DFT results

hafnium molybdenum nitride HfMo2N [Cmmm, orthorhombic]
functional: r2SCAN
calculated band gap: 0.0 eV

alpha-GeTe [R3m, rhombohedral], [11-20], [1-100] shear strain component = +1.8%
functional: r2SCAN
calculated band gap: 0.4 eV
experimental value: unstrained GeTe (distorted rock salt, R3m): band gap = 0.6 eV

Rb2SiH6 [Fm-3m, cubic]
functional: r2SCAN+D3(BJ)
calculated band gap: 2.6 eV

AgGaSTe [I2_12_12_1, orthorhombic], same cell size and shape as AgInSTe
functional: LC-ωPBE
calculated band gap: 5.6 eV

AuInSe4 [C2/m]
functional: HSE06
remark: doubtful: it relaxed to a cell whose proportions differ from the given one's by over 8%
calculated band gap: 0.0 eV

B2PAs [P-4m2, tetragonal], -2.4% [100] uniaxial strain
functional: GLLB-SC
calculated band gap: 1.2 eV

V4GaSiN2 [P-6m2, hexagonal]
functional: HSE06
calculated band gap: 0.0 eV

MgSc2SiO6 [I4/m, tetragonal]
functional: HSE06
calculated band gap: 4.5 eV

Cu, +2% uniaxial deformation along [001], cell otherwise fixed
functional: HISS
calculated band gap: 0.0 eV
experimental value: unstrained Cu (Fm-3m): band gap = 0 eV (a metal, no gap)

strontium titanium oxide Sr4Ti3O10 [I4/mmm, tetragonal], +1.6% (110) biaxial strain, out-of-plane dimension fixed
functional: HSE06
calculated band gap: 3.2 eV
experimental value: Sr4Ti3O10 (I4/mmm): band gap = 3.39 eV (film, 49.3 nm, in the basal plane, ellipsometry and reflectivity)

SrCO3 [R3m, rhombohedral], -2.25% (11-20) biaxial strain, out-of-plane dimension fixed
functional: DD-r2SCANH
calculated band gap: 8.4 eV

intermetallic InBi [P4_2/mnm, tetragonal]
functional: r2SCAN
calculated band gap: 0.0 eV

tantalum molybdenum carbide TaMo2C3 [P-6m2, hexagonal]
functional: PBEsol+SOC
calculated band gap: 0.0 eV

BeZn3S2Se2 [Amm2, orthorhombic]
functional: HSE06
calculated band gap: 3.1 eV

intermetallic TiNbIr6 [P4/mmm, tetragonal]
functional: HSE06
calculated band gap: 0.0 eV

SnSi4Ge2C [Pm]
functional: AM05
calculated band gap: 0.0 eV